- Al4PtIr3 (Pmmm): N12 mean density of states in a window of roughly ±0.2 eV centred on E_F 0.216 states/eV per atom
- InCsI2 (R-3m): DFT (r2SCAN) CBM effective mass 0.47 m_e
- Cd2MgBeS2Se2 (Pm): DFT (r2SCAN) hole effective mass (harmonic mean over directions) 0.512 m_e, maximum zone-centre vibrational frequency of the computational cell 525.1 cm-1, CdBeSSe–CdMgSSe mixing energy (Pmn21 endmembers as reference) 18.25 meV/atom
- rhombohedral V2O3, (10-10) in-plane biaxial strain of -3.6%: HSEsol (remark: doubtful) theoretical band gap 0.96 eV; vs experiment: unstrained V2O3 (monoclinic, C2/c): optical gap 0.66 eV (low-temperature insulating phase)
- ordered Ga0.8Al0.2Sb (I-4): HISS elastic constant C13 41.07 GPa, elastic constant C33 96.14 GPa, elastic constant C44 48.25 GPa, VRH Poisson's ratio 0.234, empirical Vickers hardness estimate 5.815 GPa, polycrystalline longitudinal sound velocity 4.557 km s⁻¹
- Rh3Zr2Mg (P4/mmm), with the lattice vectors of MgTi2Rh3: DFT (r2SCAN) mean density of states in a window of roughly ±0.2 eV centred on E_F 0.593 states/eV per atom, isotropically averaged Drude plasma energy 4.423 eV, ab-plane unscreened plasma frequency 4.298 eV, Drude plasma energy ħω_p along the c axis 4.662 eV, mean ρ_0 × λ over crystal directions 12.08 10⁻¹⁶ Ω m², product of resistivity and electron mean free path in the ab plane 12.62 10⁻¹⁶ Ω m²
- AlGa3SiO8 (Cm): DFT-PBEsol volume 10.2 A^3/atom
- In2GaAl2Sb5 (I-4m2): DFT-PBEsol isotropic shear modulus μ (Hill approximation) 25.57 GPa, Hill-averaged Young's modulus 65.26 GPa, elastic constant C11 87.68 GPa, elastic constant C12 21.35 GPa, elastic constant C13 36.96 GPa
- AlZn2Ag (I-4m2): DFT (r2SCAN) product of resistivity and electron mean free path in the ab plane 7.329 10⁻¹⁶ Ω m², ρ_0λ along c 9.406 10⁻¹⁶ Ω m²
- AgP2 (P21/c): DFT (r2SCAN) lowest optical phonon frequency at Γ (imaginary shown as negative) 53.09 cm-1, lattice thermal conductivity (κ_xx + κ_yy + κ_zz)/3 at room temperature 1.273 W/(m K), mean phonon thermal conductivity κ_ph at room temperature, excluding phonon-isotope scattering 1.274 W/(m K); vs experiment: thermal conductivity 1.2 W/(m K) (polycrystal, 295 K, less the electrons' part, lattice part of the measured thermal conductivity)
- ordered In0.5Al0.5Sb (P3m1), (0001) in-plane biaxial strain of -0.75%: N12 elastic strain energy 1.223 meV/atom, average in-plane normal stress (+ tensile, − compressive) -0.817 GPa
- AgZnLa2Ge2 (P-6m2): r2SCAN+SOC mean density of states in a window of roughly ±0.2 eV centred on E_F 0.781 states/eV per atom